MnCr2SnO6 [R3], substitutional Ni impurity at the Cr site (Ni_{Cr}) (site 2 of 2), 1-in-8 replacement by r2SCAN meta-GGA → lattice constant a 5.156 Å, lattice constant c 13.84 Å, mean distance from the doped site to its 6 nearest neighbours 2.077 Å, change in volume per atom -0.360 %
ScAlO3 perovskite by DFT-LDA (remark: doubtful: it includes the strain energy of another functional's geometry) → formation energy -3.67 eV per atom
L12 AuCu3 [Pm-3m], Re substituting for Au, 1 in 8 by DFT-LDA (remark: doubtful: it includes the strain energy of another functional's geometry) → substitution energy 1.84 eV
Ca2BeN2 [I4/mmm], (100) surface, 3.5 Å film by PET-MAD-S 1.6 (machine-learned potential) → surface energy 1.08 J/m²
Y2CuGa [P4/mmm] by DFT (PBEsol) → volume 21.1 Å³ per atom
Mn4Al3Ga9 [P2/m] by MVS → density of states within about 0.4 eV of the Fermi level 0.277 states/eV per atom, spin polarisation near the Fermi level 7.95 %, largest spin moment on one atom 1.330 μB
TiSiC2 [P-4m2], neutral C-site vacancy (V_{C}) (next to 2 Si and 2 Ti), vs. pure elements, 32 atoms/cell by r2SCAN meta-GGA → formation energy 1.99 eV
MnGa2S3Te [P1], substitutional Ti impurity at the Ga site (Ti_{Ga}) (site 1 of 2), 1-in-10 replacement by SOGGA (remark: doubtful: it includes the strain energy of another functional's geometry) → substitution energy -0.44 eV
CdHgZnTe3 [P3m1], (11-20) surface, 4.5 Å thick by PET-OMAD-S (machine-learned potential) → surface energy 0.19 J/m²
GaS [Pnnm], substitutional I impurity at the S site (I_{S}), 1-in-16 replacement by HSE06 hybrid DFT → theoretical widest gap near the Fermi level 2.187 eV, theoretical gap between filled and empty levels 0.000 eV [experiment: undoped GaS (beta, hexagonal layered, P63/mmc): band gap = 2.62 eV (single crystal, 10 K, optical transmission)]
Cd4SSe3 [P3m1], neutral S-site vacancy (V_{S}) (site 1 of 2), 48-atom host supercell by PBE0 → theoretical widest gap near the Fermi level 2.133 eV, theoretical gap between filled and empty levels 2.133 eV
AsSeCl, atomically thin sheet by DFT (PBEsol) → lattice constant a 3.692 Å, lattice constant b 6.411 Å, height between the outermost atoms 3.202 Å
γ-Na2MoO4, substitutional Cr impurity at the Mo site (Cr_{Mo}), 1-in-4 replacement by DFT (PBEsol) → substitution energy 0.66 eV
CaRhGa3 [I4mm] by PET-OMat-S (machine-learned potential) → shear modulus (Hill average) 18.10 GPa, Young's modulus (Hill average) 49.80 GPa, elastic constant C11 83.80 GPa, elastic constant C12 45.66 GPa, elastic constant C13 62.75 GPa, elastic constant C33 107.6 GPa
Ru3CuAl2 [P-3m1] by DFT (PBEsol) → formation energy -0.26 eV per atom
L1₁-ordered PtCu, substitutional Sn impurity at the Pt site (Sn_{Pt}), x_Sn = 25% by HSE06 hybrid DFT → density of states within about 0.4 eV of the Fermi level 0.206 states/eV per atom
Sr2CuO3 [Immm], substitutional Cl impurity at the O site (Cl_{O}) (next to 2 Cu), 1-in-15 replacement by r²SCAN+rVV10 → density of states within about 0.4 eV of the Fermi level 0.156 states/eV per atom
TiV6Mo5, (010) slab, ~13 Å slab cut parallel to {110} of the cubic parent structure, with W occupying the outermost V sites by DFT (PBEsol) → work function 4.90 eV
K5LiSb2 [R-3m], Mg substituting for Li, 1 in 4 by DFT (PBEsol) → theoretical widest gap near the Fermi level 0.449 eV, theoretical gap between filled and empty levels 0.000 eV
Ca2CdAsSb [Cmc21], (100) surface, 4.4 Å thick by r2SCAN meta-GGA → electron affinity 3.18 eV
Mg4La3 [I4/mmm], (101) surface, 10.3 Å thick by r²SCAN-L → density of states within about 0.2 eV of the Fermi level 1.130 states/eV per atom
Tl2WCl4Br2 [C2/m], neutral Tl-site vacancy (V_{Tl}), 36-atom host supercell by mBEEF → density of states within about 0.4 eV of the Fermi level 0.833 states/eV per atom
PtPdCu6 [P4/mmm], neutral Pd-on-Pt antisite (Pd_{Pt}), vs. pure elements, 32 atoms/cell by DFT (PBEsol) → formation energy 0.13 eV
Fr3Ag3Sb2 [R-3m] by r2SCAN meta-GGA → elastic constant C33 32.80 GPa, elastic constant C44 7.50 GPa, Poisson's ratio (Hill average) 0.344, longitudinal speed of sound in a polycrystal 1.963 km/s, transverse speed of sound in a polycrystal 0.957 km/s, elastic Debye temperature 94.01 K